Simulation summary

* rhombohedral CsMgO$_4$SnTl [R3]: DFT-HSE06 computed direct gap E$_g$^dir 4.23 eV, crystal density 5.91 g/cm3, energy relative to the most stable decomposition products 75 meV/atom
* alpha-LiFeO2-type lithium indate: DFT-HSE06 computed direct gap E$_g$^dir 4.15 eV, computed electronic band gap E$_g$ with SOC included 3.40 eV, crystal density 5.84 g/cm3, energy relative to the most stable decomposition products -35 meV/atom [lab value: band gap 4.0 eV (tetragonal, powder, UV-vis diffuse reflectance)]
* Mn2RuSn [I-4m2]: DFT-r2SCAN computed band gap 0.00 eV
* hexagonal Sn$_4$Ti$_5$ [P6$_3$/mcm]: DFT-r2SCAN (remark: the magnetic order is undecided) net magnetic moment μ 0.09 μ_B/atom
* NaYTe2 [R-3m]: G0W0@r2SCAN bandgap calculated with G0W0 2.43 eV
* tetragonal AlKSe$_2$(110) surface [I4/mcm]: DFT-r2SCAN E$_{surf}$ 0.20 J/m2
* orthorhombic F$_8$TaTl [Fmm2]: r2SCAN+rVV10 average volume per atom 13.0 Å3/atom
* tetragonal AgBaNaO$_4$Si [I$\bar{4}$]: DFT-HSE06 computed direct gap E$_g$^dir 4.24 eV, computed electronic band gap E$_g$ with SOC included 3.37 eV
* triclinic Ge$_8$O$_{47}$SeTi$_{16}$ [P1]: HSEsol net magnetic moment μ 0.00 μ_B/atom
* Fe2P-type dipalladium silicide: DFT-r2SCAN computed band gap 0.00 eV [lab value: band gap 0 eV (a metal, no gap)]
* tetragonal OsV$_4$ [I4/m]: DFT-r2SCAN crystal density 9.89 g/cm3, energy relative to the most stable decomposition products 22 meV/atom, cohesive energy per atom 5.70 eV atom⁻¹, density of states at the Fermi level 0.71 per eV per atom
* tetragonal ordered Ta$_2$Se$_{0.5}$S$_{0.5}$ [P4mm]: r2SCAN+D4 bulk modulus 83 GPa
* monoclinic Ba$_2$O$_8$Pt$_3$ [C2/m]: DFT-r2SCAN elastic shear modulus 33 GPa, elastic modulus (E) 91 GPa
* stannite Cu$_2$SiTe$_4$Zn [I$\bar{4}$2m]: DFT-HSE06 computed band gap 1.02 eV [lab value: band gap 1.47 eV (tetragonal)]
* hexagonal HfNi$_2$Zn$_3$(10$\bar{1}$0) surface [P6/mmm], no spin: DFT-r2SCAN E$_{surf}$ 1.69 J/m2
* trigonal AsMg$_3$P [P3m1]: DFT-r2SCAN net magnetic moment μ 0.00 μ_B/atom
* Hf3InPbB4 [P3m1]: DFT-r2SCAN average volume per atom 14.6 Å3/atom
* orthorhombic B$_4$LaW [Cmmm]: r2SCAN+rVV10 elastic shear modulus 173 GPa, elastic modulus (E) 405 GPa
* Zr30In4BCBi18 [P31m], (10-12) surface: DFT-r2SCAN E$_{surf}$ 1.16 J/m2
* rhombohedral F$_6$GaHg$_3$ [R$\bar{3}$m]: r2SCAN+rVV10 net magnetic moment μ 0.00 μ_B/atom
* monoclinic AlCuLiMg [Cm]: DFT-r2SCAN elastic shear modulus 38 GPa, elastic modulus (E) 95 GPa
* orthorhombic LaMgO$_4$Y [Pnma]: DFT-r2SCAN elastic shear modulus 35 GPa, elastic modulus (E) 94 GPa
* theta-aluminum(III) oxide: DFT-r2SCAN elastic shear modulus 113 GPa, elastic modulus (E) 287 GPa [lab value: Al2O3 (phase not stated): shear modulus 155 GPa (300 K); Al2O3 (sapphire, R-3c): Young's modulus 370 GPa (single crystal)]
* orthorhombic Cd$_2$NbO$_7$Sb [Imma]: DFT-HSE06 computed direct gap E$_g$^dir 3.85 eV